Ga5P2As3 (I-4m2)
functional: HSE06 hybrid DFT
theoretical minimum vertical band gap: 1.907 eV
lab value: GaAs0.6P0.4 (alloy, F-43m): band gap 1.91 eV (300 K)

C8H12S4 (P-1), external pressure of 3 GPa
functional: r²SCAN+D4
theoretical minimum vertical band gap: 1.675 eV

BaMoS4 (I41/a), under biaxial strain of +1.6% in the (001) plane
functional: HSE06 hybrid DFT
theoretical minimum vertical band gap: 2.012 eV
elastic strain energy: 1.815 meV per atom
average in-plane stress (tensile positive): 0.684 GPa

ScCuV2O7 (C2)
functional: DD-r²SCANH
theoretical minimum vertical band gap: 2.353 eV

Cd3Al2P4 (C2/c)
functional: HSE06 hybrid DFT
theoretical minimum vertical band gap: 1.829 eV

thortveitite-type magnesium pyroarsenate, under uniaxial strain of +1% in the [010] direction
functional: PBEsol0
theoretical minimum vertical band gap: 6.023 eV
median ħω of optical transitions: 13.30 eV

BeMg3S2Te2 (R3m)
functional: optB88-vdW
theoretical minimum vertical band gap: 1.531 eV

Ag2Cu2TiS4 (I-42m)
functional: WC
theoretical minimum vertical band gap: 1.762 eV

SnGeO4 (Cmmm), +2.4% biaxial strain in the (100) plane, other dimensions held
functional: GW (G₀W₀@HSE06)
theoretical minimum vertical band gap: 3.035 eV

Pb4Po3Te (Pm-3m)
functional: HISS
theoretical minimum vertical band gap: 0.733 eV
shear modulus (VRH average): 26.69 GPa
Hill-averaged Young's modulus: 66.21 GPa
elastic stiffness coefficient c11: 116.0 GPa
elastic stiffness coefficient c12: 5.81 GPa
elastic stiffness coefficient c44: 15.66 GPa

MgPb3TeS2Se (P1), external pressure of 1.5 GPa
functional: HSE06 hybrid DFT
theoretical minimum vertical band gap: 1.536 eV
directionally averaged hole effective mass (harmonic mean): 0.250 m_0

ordered Rb0.25K0.75I (Cmmm), with the lattice vectors of RbTl3I4
functional: GW (G₀W₀@HSE06)
theoretical minimum vertical band gap: 6.426 eV

Ca2Hf2ZrO8 (C2/m)
functional: HSE06 hybrid DFT
theoretical minimum vertical band gap: 5.747 eV

BaCa5O6 (C2/m), with the lattice vectors of BaSr5O6
functional: optB88-vdW
theoretical minimum vertical band gap: 3.288 eV

C7H5Br2NO2 (P-1)
functional: M05-2X
theoretical minimum vertical band gap: 6.498 eV

BiSbP2Te6 (Cm), -3% biaxial strain in the (100) plane
functional: HSE06+D3(BJ)
theoretical minimum vertical band gap: 0.573 eV